Simulation summary

Calculations on a 2D form of InSbTe3 with rSCAN (remark: doubtful) yield an ionization potential of 5.44 eV.
Calculations on a neutral Cr-on-Cu antisite in cuprous chromite (space group C2/m) (32-atom cell) with PBEsol yield an average outward displacement of the defect's nearest neighbors of 0.064 angstrom and a maximum atomic displacement in the host lattice of 0.074 angstrom.
With PBE+D3(BJ), we obtain for a 2D form of In2SeS (space group R3m) (3 layers) a mean nearest-neighbour distance of 2.598 angstrom, a separation of the outermost nuclei along the surface normal of 21.61 angstrom and an average layer-to-layer distance of 8.169 angstrom.
Calculations on an As dopant on a S site in beta-Zr2N2S (1 in 6) with MACE-MPA-0+D3(BJ) (machine-learned potential) yield a ΔE_sub of 2.01 eV.
Calculations on an O dopant on a N site in zirconium nitride Zr2N (space group P42/mnm) (12.5% O) with PBEsol yield a density of states N(E) averaged over approximately E_F ± 0.4 eV of 0.511 states/eV per atom.
With PBE, we obtain for the (010) surface of Sb2STe2 (space group C2/m) (6.2 Å film) (remark: doubtful: the cells may differ in a second way, such as a distortion that only some of them made, so their differences needn't come from the stated change) a film thickness measured between the outermost atomic centers of 4.311 angstrom.
Calculations on the (100) facet of Co2GeSi (space group P21) (13.5 Å film) with PBE (remark: doubtful: it includes the strain energy of another functional's geometry) yield a surface formation energy of 1.41 J/m².
Calculations on a S dopant on an I site in silver iodide (space group Fm-3m) (6.25% S) with PBEsol yield an avg. dopant–NN distance (6 neighbors) of 2.566 angstrom and a volume change per atom of -1.502 %.
With PBE0@PBE, we obtain for a neutral Te vacancy in KInTe2 (space group I4/mcm) (32-atom cell) a calculated largest E_g near the Fermi energy of 2.116 eV and a calculated electronic gap between occupied and empty levels of 2.116 eV.
With revPBE, we obtain for the (001) facet of HfGa2-type TiAl2 (12.0 Å film) a calculated bandgap energy of 0.00 eV.
With LDA, we obtain for the (11-20) surface of TiSiC2 (space group P63mc) (8.1 Å film) (remark: doubtful: it includes the strain energy of another functional's geometry) a surface formation energy of 2.34 J/m².
Calculations on a neutral Mo-on-Ta antisite in TaMoS3Se (space group P3m1) (24-atom cell, from the pure elements) with PET-MAD-S 1.6 (machine-learned potential) (remark: doubtful: it includes the strain energy of another functional's geometry) yield a formation enthalpy of 0.54 eV.
With PET-MAD-S 1.6 (machine-learned potential), we obtain for a neutral missing Ga atom in InGaAsSb (space group R3m) (28-atom cell, from the pure elements) a formation enthalpy of 2.40 eV.
With PBEsol, we obtain for Ga3AsSb2 (space group P3m1) a lattice parameter a of 4.223 angstrom and a c lattice constant of 10.33 angstrom.
Calculations on a (100) slab of zinc oxide (about 11 Å thick, with Mg for the outermost Zn) with PBEsol yield a mean nearest-neighbour distance of 1.903 angstrom, a separation of the outermost nuclei along the surface normal of 8.810 angstrom and a nearest-neighbour distance from a substitution site to the rest of the slab of 1.872 angstrom.
Calculations on aluminum niobate (space group I-4m2) with mBJ (remark: doubtful) yield an electron band mass of 0.69 m_0.
With r2SCAN+SOC, we obtain for the neutral Cs self-interstitial in cesium potassium thallium oxide CsKTl2O2 (space group P-1) (36-atom cell, from the pure elements) (remark: doubtful: it includes the strain energy of another functional's geometry) a formation enthalpy of 1.53 eV.
Experimentally, HfC (Fm-3m) has a work function of 4.63 eV. Calculations on the (110) facet of zinc blende hafnium carbide (5.3 Å film) with r²SCAN yield an E_vac − E_F of 3.34 eV.
Calculations on the (10-10) facet of niccolite (nickel arsenide) (6.3 Å film) with LDA yield a density of states N(E) averaged over approximately E_F ± 0.2 eV of 0.886 states/eV per atom.
With SevenNet-l3i5 (machine-learned potential), we obtain for Nb3AsP2 (space group C2) a VRH shear modulus G of 94.17 GPa, a polycrystalline Young's modulus (Hill) of 240.8 GPa and an isotropic Poisson ratio (VRH) of 0.278.
Calculations on a 2D form of gallium selenide (space group P-6m2) (2 layers) with PBE+D3(BJ) yield a direction-averaged hole mass m_h (harmonic mean) of 2.030 m_0.
Calculations on the hafnium zirconium nitride HfZr5N6 (space group P2/m) with PBEsol yield a lattice parameter a of 5.567 angstrom, a b of 3.211 angstrom and a c lattice constant of 7.873 angstrom.
With PBE, we obtain for the zirconium titanium nitride ZrTiN (space group Pmn21) a ΔE_f of -1.24 eV atom⁻¹.
Calculations on aluminum phosphate (space group P21) with PBEsol yield a calculated E_g^dir of 5.411 eV.
With PBE+D3(BJ), we obtain for a neutral missing B atom (site 1 of 3) in AlBN2 (space group Cm) (36-atom cell) a maximum site-projected spin moment of 0.456 Bohr magnetons.
With r²SCAN, we obtain for the lithium chromium oxide LiCr3O8 (space group Pnnm) (remark: not the ground state) a maximum site-projected spin moment of 2.302 Bohr magnetons.
Calculations on the (010) facet of monoclinic hafnium oxide (space group P21/c) (7.7 Å film) with PET-MAD-S 1.6 (machine-learned potential) yield a surface formation energy of 2.81 J/m².
Calculations on SnSiGe2O8 (space group P-1) with PBEsol (remark: doubtful: it includes the strain energy of another functional's geometry) yield a ΔE_f of -1.95 eV atom⁻¹.
Calculations on the (001) facet of orthorhombic yttrium chromite (7.8 Å film) with PBEsol (remark: not the ground state) yield a mean nearest-neighbour distance of 1.987 angstrom, a film thickness measured between the outermost atomic centers of 6.849 angstrom and a shortest nearest-neighbor distance of 1.883 angstrom.
With PBEsol, we obtain for a neutral missing In atom (site 1 of 2) in indium gallium aluminum nitride In2GaAlN4 (space group I-4) (32-atom cell) an average outward displacement of the defect's nearest neighbors of 0.348 angstrom and a maximum atomic displacement in the host lattice of 0.351 angstrom.
With r2SCAN+D3(BJ), we obtain for the (10-10) facet of tungsten molybdenum nitride WMoN2 (space group P-3m1) (4.9 Å film) a calculated bandgap energy of 0.00 eV.
With PBE, we obtain for BiSb3Sn4O14 (space group R-3m) (remark: doubtful: the cell and its end members may not have kept one structure) a ΔE_mix vs. Fd-3m Bi2Sn2O7 and Fd-3m Sb2Sn2O7 of -0.909 meV/atom.